DFT results

Calculations on PCl3 (space group P-1, no. 2) with HSE06+D3(BJ) yield an effective mass of electrons of 0.93 mₑ.

With RPA@r2SCAN, we obtain for B2Al2N3As (space group Cmm2, no. 35) an E_form of -0.38 eV/atom.

Calculations on TaPd6Al (space group P4/mmm, no. 123) with EAM (force field) yield a single-crystal elastic constant C44 of 57.42 GPa, a ν_VRH of 0.432, a longitudinal sound speed in the polycrystalline material of 3.965 km/s, an aggregate shear-wave velocity VS of 1.374 km/s and an elastic-constant Debye temperature TD of 186.8 K.

With r2SCAN meta-GGA, we obtain for Ag2CdSiS4 (space group Pmn21) (+1.2% shear strain between [010] and [100]) an energy relative to the unstrained structure of 0.138 meV atom⁻¹ and a τ_shear of 0.166 GPa.

With r2SCAN meta-GGA, we obtain for LaCu2BiO2Se2 (space group P4mm, no. 99) (+1.5% biaxial strain in the (100) plane) an atomic volume of 18.1 Å³ per atom.

Calculations on InGa4N5 (space group I-4, no. 82) with HSE06 hybrid DFT yield a computed lowest direct bandgap of 2.346 eV. As measured, InGa4N5 (alloy, P63mc) has a band gap of 2.58 eV (film, 51 nm, band-edge photoluminescence peak).

Calculations on Ga2SbS (space group C2/m, no. 12) with HSE06 hybrid DFT yield an atomic volume of 20.7 Å³ per atom.

Calculations on InAlWO6 (space group P-31c) with DFT (PBEsol) yield an effective mass of electrons of 0.94 mₑ.

With r2SCAN meta-GGA, we obtain for Si5C (space group I-4m2, no. 119) an atomic volume of 16.5 Å³ per atom.

With HLE17, we obtain for AgCuZn2 (space group P6_3/mmc, no. 194) a computed energy gap of 0.00 eV.

With HSE06 hybrid DFT, we obtain for MoTe2 (space group P-6m2, no. 187) a computed energy gap of 1.30 eV. In experiments on MoTe2 (2H, P63/mmc), the band gap is 0.88 eV (300 K, infrared measurement at ambient conditions).

Calculations on InGa5As3Sb3 (space group P3m1, no. 156) (+0.8% biaxial strain in the (0001) plane) with r2SCAN50 yield a computed lowest direct bandgap of 2.319 eV, an energy relative to the unstrained structure of 1.747 meV atom⁻¹ and an average of the two in-plane principal stresses (tension taken as positive) of 1.315 GPa.